DFT results

Q: What does DFT (PBEsol) give for intermetallic CrAl3 (I4/mmm) (remark: not the ground state)?
A: The net magnetic moment μ is 0.51 Bohr magnetons per atom.

Task: estimate the DFT (r2SCAN) result for the zinc nickel oxide ZnNiO2 (Pmmm) (remark: doubtful).
Answer: hole eff. mass (directional harmonic avg.) 1.050 m₀

Q: What does SG4 give for scheelite-type LuAsO4?
A: The theoretical VBM–CBM gap is 3.74 eV.

Task: estimate the DFT (PBEsol) result for SnCdTlKSe4 (I222) (remark: without LO-TO splitting).
Answer: highest Γ-point phonon frequency 233 1/cm

Task: estimate the DFT (PBEsol) result for FeRbO6I (P312) (P = 20 GPa) (remark: doubtful: it relaxed to a cell whose proportions differ from the given one's by over 8%).
Answer: cell volume per atom 12.1 Å^3/atom

Q: What does GW (G₀W₀@r2SCAN) give for the magnesium aluminum oxide MgAl2O4 (R3m) (uniaxial [11-20] strain of -3.6%)?
A: The theoretical VBM–CBM gap is 7.62 eV.

Task: estimate the optB88-vdW result for the cesium sodium rhodium fluoride Cs2NaRhF6 (Fm-3m).
Answer: cell volume per atom 16.7 Å^3/atom

Q: What does DFT (PBEsol) give for Sr6N2BiSb (Fm-3m)?
A: The theoretical minimum direct band gap is 0.159 eV.

Task: estimate the PET-MAD-S 1.6 (machine-learned potential) result for InBAsSb (P4/mmm).
Answer: single-crystal elastic constant C44 10.53 GPa, Poisson's ratio νH in the Hill approximation 0.327, isotropic aggregate VP 4.208 km s⁻¹, transverse acoustic velocity vT in polycrystalline form 2.133 km s⁻¹ and Debye temperature from elastic wave velocities 258.9 K

Q: What does HLE16 give for the cadmium scandium sulfide CdSc2S4 (R-3m)?
A: The effective mass of electrons is 1.14 m₀.

Q: What does hybrid DFT (HSE06) give for the francium bismuth antimonide Fr9Bi2Sb (Immm)?
A: The lattice parameter a is 6.764 Å, the b is 9.582 Å, the cell length c is 20.31 Å, the volumetric mass density is 6.427 g/cm^3, the nearest-neighbor distance averaged over all atoms is 4.109 Å and the shortest center-to-vertex distance in the Fr coordination polyhedron is 4.079 Å.

Q: What does hybrid DFT (HSE06) give for Sn2ReS2Se4 (P3m1) (remark: doubtful: it includes the strain energy of another functional's geometry)?
A: The ΔHf is -0.02 eV/atom.

Q: What does LAK give for the nickel germanide Ni7Ge (Fm-3m)?
A: The net magnetic moment μ is 0.55 Bohr magnetons per atom.

Task: estimate the BLYP result for the sodium lithium gold fluoride NaLiAuF6 (P-31c) (remark: doubtful: it includes the strain energy of another functional's geometry).
Answer: ΔHf -2.02 eV/atom

Q: What does EAM (force field) give for PtAu4Cu3 (Pmmm)?
A: The minimum optical phonon frequency ω_min at the Γ point (imaginary modes negative) is 65.99 1/cm.

Q: What does r2SCAN+D3(BJ) give for Zr2HfS2Te4 (Cm) (ε_biax = +1.2% in the (001) plane)?
A: The E_strained − E_unstrained is 2.327 meV/atom and the mean in-plane normal stress in the tension-positive convention is 1.222 GPa.

Q: What does hybrid DFT (HSE06) give for MgCu2GeS2Te2 (C2)?
A: The theoretical minimum direct band gap is 1.415 eV.

Task: estimate the r2SCAN-L result for the scandium copper vanadium oxide ScCuV2O7 (C2).
Answer: cell volume per atom 12.7 Å^3/atom

Q: What does hybrid DFT (HSE06) give for Ni2V2O7 (C2/c) (remark: not the ground state)?
A: The maximum local spin moment is 1.714 μB.

Q: What does DFT (r2SCAN) give for AuCuCaGeS4 (C2) (remark: doubtful: it relaxed to a cell whose proportions differ from the given one's by over 8%)?
A: The ΔHf is -0.81 eV/atom.

Q: What does DFT (PBEsol) give for intermetallic Sc2Cu11AuIn2 (I4/mmm)?
A: The ΔHf is -0.10 eV/atom.

As measured, Fe0.75Pt0.25 (Pm-3m) has a saturation moment per atom of 2.15 μB.
Task: estimate the DFT (r2SCAN) result for intermetallic Fe3Pt (P2/m).
Answer: net magnetic moment μ 2.26 Bohr magnetons per atom

Task: estimate the MACE-MPA-0 (machine-learned potential) result for intermetallic ScAu6Zn (Cm).
Answer: ΔHf -0.32 eV/atom

Task: estimate the HSE06+BSE result for the yttrium scandium gallium oxide Y3ScGa4O12 (Pm).
Answer: refractive index at 589 nm including excitonic effects 2.081